{"formula": "Ti7Ni3", "sg": "P63mc", "xc": "EAM (force field)", "volume per atom [Å³ per atom]": 16.0}
{"formula": "GeSi11", "sg": "R3", "case": "neutral point defect Si_Ge, 48-atom supercell", "xc": "DD-RSH-CAM", "calculated width of the largest electronic gap close to EF [eV]": 0.879, "calculated E_gap (HOMO-LUMO) [eV]": 0.879}
{"formula": "Pb3Sn3S4Se2", "sg": "P3m1", "case": "neutral Pb-on-Se antisite (next to 6 Sn), 36-atom cell", "xc": "PBEsol", "remark": "doubtful", "net μ_spin per cell [Bohr magnetons]": 0.394, "maximum local spin moment [Bohr magnetons]": 0.046}
{"formula": "Mg4AlSn(101) surface", "sg": "P4/mmm", "case": "t_film = 7.7 Å", "xc": "r²SCAN", "work function φ [eV]": 3.44}
{"formula": "ScAuAl", "sg": "P-62c", "xc": "PBEsol", "remark": "doubtful: the k-mesh, or the interpolation on it, may be too coarse", "unit-cell edge length a [Å]": 7.116, "lattice parameter c [Å]": 7.434, "measured": "a = 7.229, c = 7.242 Å (single crystal, 295 K, single-crystal X-ray diffraction)"}
{"formula": "YMoN3", "sg": "Pmc21", "xc": "mTASK", "conduction-band effective mass [m_e]": 1.66}
{"formula": "NbCo2Te3", "sg": "P21/m", "case": "isolated sheet, 1L", "xc": "r2SCAN+rVV10", "electronic DOS in a window of about ±0.2 eV centered on the Fermi energy [states/eV per atom]": 0.375, "maximum local spin moment [Bohr magnetons]": 1.656}
{"formula": "ordered PtSe1.4S0.2Te0.4", "sg": "P-1", "case": "closely spaced impurity pair", "xc": "rVV10", "electronic DOS in a window of about ±0.4 eV centered on the Fermi energy [states/eV per atom]": 0.331, "pair association energy (negative favors association) [eV]": -0.013}
{"formula": "La2Pd2Cu", "sg": "C2/m", "xc": "r²SCAN", "unit-cell edge length a [Å]": 9.717, "lattice parameter b [Å]": 5.661, "lattice parameter c [Å]": 4.592}
{"formula": "NbW3S2Se6", "sg": "Imm2", "case": "point defect Ga_W (next to 6 Se), 1 out of 6", "xc": "r²SCAN", "remark": "doubtful: it includes the strain energy of another functional's geometry", "substitution energy [eV]": 3.59}
{"formula": "Rh5Al", "case": "(101)-oriented slab, ~11 Å slab cut parallel to {331} of the cubic parent structure, with Ir occupying the outermost Rh sites", "xc": "HSEsol", "work function φ [eV]": 5.01}
{"formula": "ordered SnS1.5Se0.5", "sg": "Cm", "xc": "r2SCAN+D3(BJ)", "volume per atom [Å³ per atom]": 23.8}
{"formula": "Pt3ZrTeSe7", "sg": "P3m1", "xc": "r2SCAN+D3(BJ)", "unit-cell edge length a [Å]": 3.774, "lattice parameter c [Å]": 22.19}
{"formula": "Mo5Ag2", "sg": "I4/mmm", "case": "neutral point defect Mo_Ag, Ag-rich limit, 35-atom supercell", "xc": "AM05", "remark": "doubtful: it includes the strain energy of another functional's geometry", "formation energy E_f [eV]": -0.99}
{"formula": "Sb2Te3", "sg": "P-3m1", "xc": "HSE12s", "calculated Eg [eV]": 0.55, "measured": "Sb2Te3 (tetradymite, R-3m): band gap = 0.3 eV (298 K)"}
{"formula": "PtNi5Al6", "sg": "Pmmm", "xc": "HSE12s", "electronic DOS in a window of about ±0.4 eV centered on the Fermi energy [states/eV per atom]": 0.285}
{"formula": "Ta6W5Al", "sg": "Immm", "case": "(001) surface, 6.8 Å film", "xc": "r2SCAN+rVV10", "surface energy [J/m2]": 3.53}
{"formula": "CaTaNO2(100) surface", "sg": "I4/mcm", "case": "t_film = 8.1 Å", "xc": "PBEsol", "calculated Eg [eV]": 1.59, "measured": "bulk CaTaNO2 (orthorhombic perovskite, Pnma): band gap = 2.47 eV (powder, UV-vis diffuse reflectance)"}
{"formula": "RbKAuP", "sg": "Amm2", "xc": "evGW@r2SCAN", "calculated width of the largest electronic gap close to EF [eV]": 1.729, "calculated E_gap (HOMO-LUMO) [eV]": 1.729}
{"formula": "ordered Cs0.5Rb0.5HCl2", "sg": "I422", "xc": "rSCAN", "remark": "doubtful: it includes the strain energy of another functional's geometry", "enthalpy of formation [eV/atom]": -1.45}
{"formula": "Ta5Sb4", "sg": "I4/m", "xc": "PET-OMat-S (machine-learned potential)", "volume per atom [Å³ per atom]": 21.3, "measured": "volume = 20.62 Å³/atom (293 K, diffraction)"}
{"formula": "ScBiO3", "sg": "R-3", "case": "neutral Bi vacancy, 30-atom cell", "xc": "r²SCAN", "average outward displacement of the defect's nearest neighbors [Å]": 0.226, "largest displacement magnitude among host-lattice atoms [Å]": 0.556}
{"formula": "AgIn3P2Te2", "sg": "P-4m2", "xc": "mBEEF", "calculated width of the largest electronic gap close to EF [eV]": 0.278, "calculated E_gap (HOMO-LUMO) [eV]": 0.278}
{"formula": "SrNbIr", "sg": "P4/nmm", "case": "Hf substituting for Nb, 1 in 8", "xc": "rev-vdW-DF2", "electronic DOS in a window of about ±0.4 eV centered on the Fermi energy [states/eV per atom]": 0.811}
{"formula": "SbSe2", "sg": "C2/m", "case": "isolated sheet, 4-layer slab", "xc": "HSE06+D3", "cleaving energy [J/m2]": 0.30}
{"formula": "YSc2N(11-20) surface", "sg": "R-3m", "case": "t_film = 8.1 Å", "xc": "HSE06", "remark": "doubtful: it includes the strain energy of another functional's geometry", "surface energy [J/m2]": 1.20}
{"formula": "KCaBiI6", "sg": "P312", "case": "(11-20) surface, 3.9 Å film", "xc": "r²SCAN", "calculated lowest direct bandgap [eV]": 2.305}
{"formula": "PtAgO2", "sg": "P2/m", "xc": "r²SCAN", "calculated Eg [eV]": 0.64}
{"formula": "La3Co2Ni4(010) surface", "sg": "C2/m", "case": "t_film = 4.0 Å", "xc": "r2SCAN+rVV10", "net magnetization [μ_B/atom]": 0.36}
{"formula": "ordered In0.4Ga0.4Al0.2As", "sg": "I-4m2", "xc": "r2SCAN+rVV10", "calculated width of the largest electronic gap close to EF [eV]": 0.801, "calculated E_gap (HOMO-LUMO) [eV]": 0.801}
{"formula": "Zr6AuSn", "sg": "Pm-3", "case": "neutral point defect Sn_Zr, 32-atom simulation cell, with respect to the elemental phases", "xc": "r2SCAN+SOC", "remark": "doubtful: it includes the strain energy of another functional's geometry", "formation energy E_f [eV]": 0.39}
{"formula": "Y2Pt2Sn(100) surface", "sg": "P4/mbm", "case": "t_film = 7.6 Å", "xc": "PBEsol", "surface energy [J/m2]": 1.53}